At the LDA level, NaCl-type GaTe (remark: without LO-TO splitting) shows a highest zone-center phonon of 95 cm-1. In the lab, GaTe (monoclinic layered, C2/m) shows a highest zone-centre phonon of 280 cm⁻¹ (300 K, Raman spectroscopy).

At the PET-OMat-S+D3(BJ) (machine-learned potential) level, KRb2P [Fm-3m] (remark: without LO-TO splitting) shows a highest zone-center phonon of 132 cm-1.